Calculations on SrPb2MgCl8 (space group P2/m) with r2SCAN+rVV10 yield an atomic volume of 28.8 Å3/atom.
With r2SCAN+rVV10, we obtain for GeTe (space group Pmmn) an atomic volume of 26.7 Å3/atom. When GeTe (Fm-3m) is measured, the volume is 26.81 Å³/atom (diffraction).
Calculations on MgGa4Al (space group No. 12) with DFT-r2SCAN yield an atomic volume of 18.1 Å3/atom.
With DFT-r2SCAN, we obtain for Sc2BC2 (space group No. 139) an atomic volume of 11.8 Å3/atom.
Calculations on Ni5Pt (space group No. 123) with DFT-r2SCAN yield an atomic volume of 11.5 Å3/atom.
With r2SCAN+U, we obtain for NpCm2O6 (space group P-3m1) an atomic volume of 13.3 Å3/atom.
Calculations on Ca(NH3)(H5BN)2 (space group P21/c) with r2SCAN+rVV10 yield an atomic volume of 8.2 Å3/atom. As measured, Ca(NH3)(H5BN)2 (P21/c) has a volume of 8.99 Å³/atom (298 K, diffraction).
With DFT-r2SCAN, we obtain for La4O3N (space group No. 221) an atomic volume of 17.4 Å3/atom.
With r2SCAN+U, we obtain for Mg6NiFeO8 (space group No. 47) an atomic volume of 9.4 Å3/atom.
Calculations on Ca2Rh3PdSn4 (space group No. 115) with DFT-r2SCAN yield an atomic volume of 21.6 Å3/atom.
Calculations on PdSn3 (space group Cmce) with DFT-r2SCAN yield an atomic volume of 23.0 Å3/atom. In the lab, PdSn3 (Cmce) shows a volume of 22.60 Å³/atom (diffraction).
With r2SCAN+rVV10, we obtain for Cs3Sm2TbS6 (space group No. 12) an atomic volume of 29.6 Å3/atom.